Calculated properties

Compound; Symmetry; expt.; Theory; Result
AlCl₄Li; Pc, #7; AlCl4Li (P21/c): volume = 24.63 Å³/atom (diffraction); r²SCAN+rVV10; atomic volume 24.8 Å3/atom
Ru2Ir7C; R3m; -; r2SCAN meta-GGA; "mass per unit volume 19.56 g/cm^3; ΔE vs. competing phases 120 meV/atom; E_coh 6.92 eV/atom; density of states at the Fermi energy 0.80 per eV per atom"
AsCsO₂; Cc, #9; -; r²SCAN+rVV10; atomic volume 22.3 Å3/atom
Ge₂LaRu₂; I4/mmm, #139; -; r2SCAN meta-GGA; net magnetization 0.00 μB per atom
AsCuSiZr; P4/nmm, #129; -; r2SCAN meta-GGA; atomic volume 16.2 Å3/atom
GeLiNiRh; F4̄3m, #216; -; r2SCAN meta-GGA; E_form -0.48 eV/atom
CsLa₂Te₃; R3m, #160; -; BEEF-vdW; atomic volume 41.3 Å3/atom
Li₅NaSb₂; P4/mmm, #123; -; r2SCAN meta-GGA; E_form -0.71 eV/atom
Na₃O₄P; Pnma, #62; -; r2SCAN meta-GGA; static dielectric constant κ 7.9
As₅CuGa₂Si₂; C2, #5; -; an optimally tuned hybrid (PBE-based); "tuned short-range Hartree–Fock exchange fraction 25.5 %; Wannier function spread (tuning orbital) 3.46 Å²"
IrAsSe; Pmn21; -; r2SCAN meta-GGA; net magnetization 0.00 μB per atom
Al₇Ba₂Pd; P4mm, #99; -; r2SCAN meta-GGA; E_form -0.39 eV/atom
FLi₂Rh; R3̄m, #166; -; GGA-PBEsol; net magnetization 0.00 μB per atom
AlCa₂GaSi₂; P6̄m2, #187; -; linear response in PBEsol; total EPC strength 0.60
Ge₂SrZn₂; I4/mmm, #139; -; r²SCAN+rVV10; atomic volume 20.0 Å3/atom
LiTlHgTe2; I-4m2; -; HSE06 hybrid DFT; calculated direct band gap 1.66 eV